Q: What does PET-OMat-S (machine-learned potential) give for a neutral Se vacancy in NbSnS3Se (P3m1) (24-atom cell, from the pure elements) (remark: doubtful: it includes the strain energy of another functional's geometry)?
A: The formation energy is 1.75 eV.

Q: What does DFT (PBEsol) give for Cd$_2$HgSe$_2$S (P3m1) (remark: doubtful: the k-mesh, or the interpolation on it, may be too coarse)?
A: The polycrystalline shear modulus in the Voigt-Reuss-Hill approximation is 14.26 GPa, the E$_{Hill}$ is 39.34 GPa, the C11 is 77.38 GPa, the C12 is 46.44 GPa, the ν$_H$ is 0.380 and the longitudinal acoustic velocity (polycrystalline average) is 3.424 km/s.

Q: What does DFT (PBEsol) give for Hf$_3$C$_2$N (001) (Immm) (14.5 Å film)?
A: The surface formation energy is 4.30 J/m².

Task: estimate the DFT (PBEsol) result for ordered Cd$_{0.5}$Mg$_{0.25}$Zn$_{0.25}$Se$_{0.375}$Te$_{0.625}$ (Pm).
Answer: volume 29.9 Å^3/atom

Task: estimate the DFT (r2SCAN) result for the (11-20) surface of MgCdS2 (R-3m) (7.6 Å film).
Answer: electron affinity χ 4.08 eV

Task: estimate the DFT (PBE) result for ZnAs (100) (Pbca) (8.6 Å film).
Answer: electron affinity χ 4.22 eV

Q: What does DFT (PBEsol) give for TiPdSi$_2$ (100) (Pmn2$_1$) (7.8 Å film)?
A: The density of states within about 0.2 eV of the Fermi energy is 0.546 states/eV per atom.

Q: What does PBEsol+D3(BJ) give for ordered Sn$_{0.5}$Si$_{0.25}$Ge$_{0.25}$SSe (C2) (remark: doubtful: it includes the strain energy of another functional's geometry)?
A: The E$_{form}$ is -0.39 eV/atom.

Measurements on ZnIn2Se4 (I-4) find a volume of 26.60 Å³/atom (diffraction).
Task: estimate the DFT (PBEsol) result for defect stannite ZnIn$_2$Se$_4$ (I-42m).
Answer: volume 26.6 Å^3/atom

Q: What does SevenNet-l3i5 (machine-learned potential) give for In$_2$GaAs$_3$ (11-20) (P3m1) (4.2 Å film)?
A: The surface formation energy is 0.37 J/m².

Q: What does DFT (PBE) give for the (100) surface of TaNbTe8 (P422) (19.4 Å film) (remark: doubtful: it includes the strain energy of another functional's geometry)?
A: The surface formation energy is 0.02 J/m².

Task: estimate the rev-vdW-DF2 result for ZrSiO$_4$ (Pmc2$_1$) (remark: doubtful).
Answer: reciprocal of the direction-averaged inverse hole effective mass 3.542 m_e